- rhombohedral YKS2 in R-3m, under 3 GPa: HSEsol computed lowest direct band-gap energy E_dir 3.910 eV
- trigonal Co8AlMo2Ti in P3m1: GGA-PBEsol mass density 8.741 g/cc, avg. NN distance rNN 2.409 angstrom, lattice constant a 4.643 angstrom, c lattice constant 7.511 angstrom, avg. NN distance at the Mo site (16 neighbors) 2.737 angstrom
- novgorodovaite (CaCH2O3Cl), -2% (001) biaxial strain: GGA-PBEsol strain energy per atom 4.879 meV atom⁻¹, average in-plane stress (σxx + σyy)/2 (tensile > 0) -3.176 GPa
- monoclinic SnPbAg2S4 in C2/m, uniaxially strained by +0.8% along [100]: GGA-PBEsol N(E) within ~0.2 eV of EF 0.216 states/eV per atom, strain energy per atom 0.224 meV atom⁻¹, axial stress under uniaxial loading (tensile positive) 0.477 GPa
- trigonal zirconium ditelluride in P-3m1, +0.75% (0001) biaxial strain: PBE+D3(BJ) lattice constant a 3.905 angstrom, c lattice constant 6.518 angstrom, mass density 6.684 g/cc, avg. NN distance rNN 2.892 angstrom, shortest Zr–neighbor distance in the first coordination shell 2.892 angstrom, first-shell Zr bond distance (max.) 2.892 angstrom [experimental value: unstrained ZrTe2 (CdI2 type, P-3m1): a = 3.95 Å; unstrained ZrTe2 (P-3m1): density 6.38 g/cm³]
- Cu3Au-type MnNi3: GGA-PBE magnetic moment per atom 1.15 Bohr magnetons per atom [experimental value: saturation moment per atom 1.02 μB (atomically ordered)]
- tetragonal CPb3 in P-4m2, +3% (001) biaxial strain: rSCAN N(E) within ~0.2 eV of EF 0.515 states/eV per atom, average band velocity magnitude at EF 6.761 10⁵ m/s
- monoclinic MoWS2Se2 in Cm, applied [010]–[001] shear of +3.6%: PBE+D3(BJ) avg. NN distance rNN 2.434 angstrom, shortest S–neighbor distance in the first coordination shell 2.393 angstrom, first-shell S bond distance (max.) 2.422 angstrom
- cubic iron in Fm-3m: LDA (remark: doubtful) B0 349 GPa [experimental value: Fe (Im-3m): bulk modulus 165 GPa]
- rutile TiO2 in P42/mnm, +3% uniaxial strain along [001]: GW (G0W0 from LDA) computed lowest direct band-gap energy E_dir 3.184 eV [experimental value: unstrained TiO2 (rutile, P42/mnm): smallest direct gap 3.2 eV]
- hexagonal PdNi2 in P-6m2: EAM (force field) cell volume per atom 12.5 A^3/atom
- Na4CuPdF8 in P-1, +2.4% biaxial strain in the (001) plane, other dimensions held: r2SCAN+D3(BJ)-ATM largest single-site spin moment (m_max) 0.761 μ_B
- monoclinic Ag7Rh3Eu2 in P2/m: PBE+U formation enthalpy -0.10 eV/atom
- B2 CoGa in Pm-3m, +2% biaxial strain in the (110) plane: SevenNet-0 (machine-learned potential) cell volume per atom 12.2 A^3/atom [experimental value: unstrained CoGa (Pm-3m): volume 11.92 Å³/atom (diffraction)]
- cubic B4PN3 in P-43m: PET-MAD-S 1.6 (machine-learned potential) B0 271 GPa
- rhombohedral MgB2TiO6 in R-3, +1.6% (11-20) biaxial strain: GGA-PBE cell volume per atom 9.6 A^3/atom